With PBEsol, at 300 K with vibrations, on the crystal relaxed again in that, we obtain for Ca5(PO4)3F (space group P63/m) a volume per atom of 12.5 Å3/atom. In the lab, it shows a volume of 12.47 Å³/atom (diffraction).

Calculations on half-Heusler TiPtSn with PET-MAD (a learned potential that was trained on r2SCAN), at its own relaxed structure and not DFT's yield a formation energy of -0.93 eV atom⁻¹.

Calculations on ScCu2 (space group I4/mmm) with AM05 yield a volume per atom of 14.6 Å3/atom.

With revPBE, we obtain for NaVSi2O6 pyroxene (remark: in its own antiferromagnetic order) a net magnetization of 0.00 μB per atom.

Calculations on rutile tin dioxide with B3LYP (remark: the highest of several in any direction) yield a Γ-point LO phonon wavenumber of 726 cm-1.

Calculations on fluorite-type strontium chloride (space group Fm-3m) with optB88-vdW yield a formation energy of -2.81 eV atom⁻¹. Measurements on SrCl2 (Fm-3m) find a formation enthalpy of -829 kJ/mol, or -2.86 eV/atom (298 K).

Calculations on Nd2Zr2O7 (neodymium zirconate) (space group Fd-3m) with PBE0 (remark: without LO-TO splitting) yield a highest phonon wavenumber at q = 0 (without LO–TO splitting) of 763 cm-1.

With OFR2, we obtain for TlTaS3 (space group Pnma) a volume per atom of 22.9 Å3/atom. In experiments on it, the volume is 22.97 Å³/atom (diffraction).

With BEEF-vdW, we obtain for BaMnO3 (space group P63mc) a calculated band gap of 2.13 eV.

Calculations on CsOH (cesium hydroxide) (space group Cmc2_1) with vdW-DF2 yield a formation energy of -1.43 eV atom⁻¹. Measurements on CsOH (Cmcm) find a formation enthalpy of -1.41 eV/atom (298 K).

Calculations on spinel zinc gallate (geometry: r2SCAN) with AFQMC (remark: in a supercell of 14 atoms, carried to the infinite crystal by the RPA) yield a volume per atom of 10.4 Å3/atom.

Calculations on Heusler Pd2HfAl (space group Fm-3m) with PBE+D3 yield a longitudinal sound speed of 4.31 km s⁻¹, a transverse acoustic velocity of 1.47 km s⁻¹ and a Debye temperature (ΘD) of 196 K. In the lab, it shows a Debye temperature of 177 K (cubic Heusler, calorimetric, heat capacity).

With PBE0, we obtain for Pd2Ga (space group Pnma) a volume per atom of 14.7 Å3/atom. Measurements on it find a volume of 14.43 Å³/atom (295 K, diffraction).

With G₀W₀@r2SCAN, plus r2SCAN's shift by spin-orbit coupling, we obtain for Rb(H2SeO3)(HSeO3) (space group P212121) (on the r2SCAN structure) a calculated band gap of 7.11 eV. Measurements on it find an optical gap of 4.84 eV (single crystal, 293 K, optical absorption edge).

Calculations on Tl2BiP2S7 (space group C2/c) with PBE yield a formation energy of -0.39 eV atom⁻¹.

With G₀W₀@HSE06, we obtain for Ba3ThSe7 (space group Imm2) (using the r2SCAN-rVV10 relaxed structure) a calculated Eg (direct) of 2.57 eV.

Calculations on C15 NbCr2 with HSEsol yield a cell length a of 6.822 Å. Experimentally, it has a = 6.99 Å (MgCu2 type).

With vdW-DF2, we obtain for 1T-chromium ditelluride a net magnetization of 0.85 μB per atom. Measurements on CrTe2 (P-3m1) find a saturation moment per atom of 0.7 μB (magnetisation).

With HSE06, we obtain for Ti5Ge3 (space group P6_3/mcm) a cell length a of 7.524 Å and a lattice parameter c of 5.185 Å. When it is measured, a = 7.54, c = 5.22 Å (D8_8).

Calculations on rock-salt calcium selenide (space group Fm-3m) with HSE06+D3 yield a static εr of 10.0. In experiments on it, the static permittivity is 7.8.

Calculations on CeIn3 (space group Pm-3m) with PBEsol yield a volume per atom of 24.7 Å3/atom. As measured, it has a volume of 25.80 Å³/atom (diffraction).

Calculations on RhSb3 (space group Im-3) with r2SCAN+rVV10, corrected for spin-orbit coupling yield a formation energy of -0.43 eV atom⁻¹. In the lab, RhSb3 (Im-3) shows a formation enthalpy of -140 kJ/mol (give or take 0.022, by direct synthesis calorimetry).

With PBEsol, we obtain for cubic iron germanide a formation energy of -0.18 eV atom⁻¹.

With DD-RSH-CAM with spin-orbit coupling, we obtain for alpha-gallium nitride (geometry: r2SCAN) a calculated band gap of 3.62 eV. In the lab, it shows a band gap of 3.4 eV (bulk).